Simulation summary

compound & symmetry & system & theory & remark & result & experiment \\
\hline
In$_3$AlP$_2$As$_2$ & Pmm2 & - & PET-OMAD-S (machine-learned potential) & without LO-TO splitting & highest-frequency Γ mode without LO–TO splitting 377 1/cm & - \\
W$_3$PtS$_2$Se$_6$ & P3m1 & under +4.5% shear between [1-100] and [0001] & GFN1-xTB (tight binding) & - & computed band gap 0.00 eV & - \\
ScZnInO$_4$ & R3m & biaxial ε$_∥$ = +1.5%, (0001) plane & GGA-PBEsol & - & computed smallest direct gap 1.727 eV & - \\
LuPO$_4$ & I4$_1$/amd & in the LuVO$_4$ lattice & r²SCAN+rVV10 & doubtful & harmonic mean of the directional hole effective masses 2.946 m_0 & - \\
HfZrTi$_2$O$_8$ & Cm & - & GGA-PBEsol & without LO-TO splitting & highest-frequency Γ mode without LO–TO splitting 849 1/cm & - \\
ZnCdP$_2$S$_6$ & - & 2D sheet & GGA-PBE & - & E$_{vac}$ − E$_{VBM}$ 6.21 eV & - \\
MnZnTiO$_4$ & Imma & uniaxial strain ∥ [001]: +1.5%, transverse dimensions constant & GGA-PBE & - & net magnetic moment μ 0.70 μB/atom & - \\
Mo & Im-3m & - & optB86b-vdW & - & c$_{44}$ 105.2 GPa & C44 109 GPa (body-centered cubic, quoted earlier experiment) \\
Ti$_4$Ir$_7$Co & C2/m & external pressure of 10 GPa & GGA-PBEsol & - & D(E) averaged from about 0.4 eV below to about 0.4 eV above E$_F$ 1.177 states/eV per atom & - \\
Mo2FeGe2 & Pnnm & - & GGA-PBE & - & net magnetic moment μ 0.00 μB/atom & - \\
Ni6GaBi & Pmm2 & - & GGA-PBE & - & longest Ni–neighbour distance in the first coordination sphere 2.870 angstrom & - \\
orthorhombic Ce-Co-Ag-In compound Ce2CoAgIn & Pmc21, No. 26 & +2% biaxial strain in the (100) plane, other dimensions held & GGA-PBE & doubtful & near-E$_F$ spin polarization 31.77 % & - \\
RbKCd$_2$F$_6$ & Fm-3m & - & MS2 & doubtful: it includes the strain energy of another functional's geometry & ΔE$_f$ -2.34 eV/atom & - \\
La$_3$FeWO$_9$ & P6$_3$ & - & PBE+U & - & unit cell dimension a 9.548 angstrom; unit-cell parameter c 5.391 angstrom & - \\
Pb$_2$Pd & I4/mmm & - & PBE+D3(BJ) & - & average volume per atom 23.6 Å³/atom & Pb2Pd (I4/mcm): volume 22.95 Å³/atom (diffraction) \\
AgAl & P-6m2 & +2% biaxial strain in (0001), no Poisson relaxation & TPSS & - & D(E) averaged from about 0.2 eV below to about 0.2 eV above E$_F$ 0.258 states/eV per atom; mean magnitude of the group velocity on the Fermi surface 10.01 10⁵ m/s; strain energy 9.049 meV atom⁻¹; ⟨σ$_∥$⟩ (tension positive) 4.058 GPa & - \\
TiVO4 & Pmn21 & - & GGA-PBE & doubtful & shortest V–X distance (X any atom) 1.778 angstrom & - \\
TiSn$_3$S$_7$Se & P3m1 & -0.8% uniaxial strain parallel to [1-100] & PBE+D3(BJ) & - & ⟨ε$_⊥$⟩ 0.219 % & - \\
Mo2VReS8 & Pmm2 & +1% biaxial strain in the (010) plane & PBE+D3(BJ) & - & average volume per atom 16.9 Å³/atom & - \\
BiSb$_5$Se$_3$Te$_6$ & - & 2D sheet, +1.5% uniaxial strain along the shortest lattice vector & GGA-PBEsol & - & E$_{vac}$ − E$_{VBM}$ 5.05 eV & - \\
GaScO$_3$ & R32 & - & MACE-MPA-0 (machine-learned potential) & - & K$_0$ 177 GPa & - \\
hexagonal close-packed Zn & - & - & GGA-PBEsol & - & D(E) averaged from about 0.2 eV below to about 0.2 eV above E$_F$ 0.184 states/eV per atom; mean magnitude of the group velocity on the Fermi surface 14.35 10⁵ m/s; melting point 686.3 K & melting point 692.68 K (ITS-90 fixed point) \\
Sr3ZrTi2O9 & P4/mmm & - & r²SCAN & doubtful & harmonic mean of the directional hole effective masses 1.293 m_0 & - \\
ScIn2Ga3N6 & P31m & - & MACE-MPA-0 (machine-learned potential) & - & K$_0$ 113 GPa & - \\
PbAl2ZrO6 & P4/mmm & at 8 GPa & GGA-PBEsol & - & relative volume change -3.491 % & - \\
Li3Cl2F & I4/mmm & - & GGA-PBEsol & - & effective mass of electrons 0.55 m_0 & - \\
KBiHf$_2$O$_6$ & P4/mmm & - & GGA-PBEsol & - & effective mass of electrons 0.43 m_0 & - \\
CrSe2 & P-3m1 & +3% biaxial strain in the (0001) plane & vdW-DF-cx & - & D(E) averaged from about 0.2 eV below to about 0.2 eV above E$_F$ 0.594 states/eV per atom; mean magnitude of the group velocity on the Fermi surface 3.851 10⁵ m/s; near-E$_F$ spin polarization 63.67 %; largest single-site spin moment (m$_{max}$) 2.555 μB & - \\
ScAl$_5$N$_6$ & R3 & biaxial ε$_∥$ = +3%, (11-20) plane & DFT-LDA & doubtful & effective mass of electrons 0.93 m_0 & - \\
ordered Ge$_{0.5}$Si$_{2.5}$N$_4$ & Pm & +3% biaxial strain in (001), no Poisson relaxation & GGA-PBEsol & - & effective mass of electrons 0.43 m_0 & - \\
ordered GaP$_{0.5}$As$_{0.5}$ & P3m1 & - & GGA-PBEsol & - & computed smallest direct gap 0.832 eV & GaP0.5As0.5 (alloy, F-43m): smallest direct gap 2.04 eV (polycrystal, 1e+17 carriers per cm³, 300 K, electroreflectance) \\
BaCaMn$_2$O$_6$ & P-6m2 & - & MACE-MPA-0 (machine-learned potential) & not the ground state; without LO-TO splitting & highest-frequency Γ mode without LO–TO splitting 663 1/cm & - \\